Calculated properties

| Compound | Space group | System | Functional | Computed energy band gap [eV] | experiment |
|---|---|---|---|---|---|
| orthorhombic LaGe (lanthanum monogermanide) | Pnma, #62 | using the LaSi cell parameters | r2SCAN+rVV10 | 0.0 | unstrained LaGe (Pnma): band gap 0 eV (a metal, no gap) |
| trigonal K2NaCl3 | P-3m1, #164 | P3m1 configuration, 17% heteroatomic pairs | HSE06@PBE | 6.1 | - |
| tetragonal BaSrTi2O6 (BST 50/50) | P4/mmm, #123 | P4/mmm configuration, 33% heteroatomic pairs | HSEsol | 3.1 | Ba0.5Sr0.5TiO3 (alloy, Pm-3m): optical gap 3.05 eV (film, spin-coated at 5500 rpm on Si(100), annealed 850 C, reflectance Tauc plot) |
| monoclinic PbGe2SiS5 | Cm, #8 | - | PBE0@PBE | 1.9 | - |
| tetragonal Hf5TiN6 | P4/mmm, #123 | - | PBE | 0.0 | - |
| orthorhombic Ti2NbVS8 | Pmmm, #47 | shear strain of +3% between the [010] and [100] directions | LDA | 0.0 | - |
| B1 caesium chloride | - | +2% (001) biaxial strain, out-of-plane dimension fixed | GW (G₀W₀@PBE) | 7.5 | unstrained CsCl (Pm-3m): band gap 8.2 eV |
| orthorhombic VMoGeSi3 | Amm2, #38 | at 4.5 gigapascals | MS2 | 0.0 | - |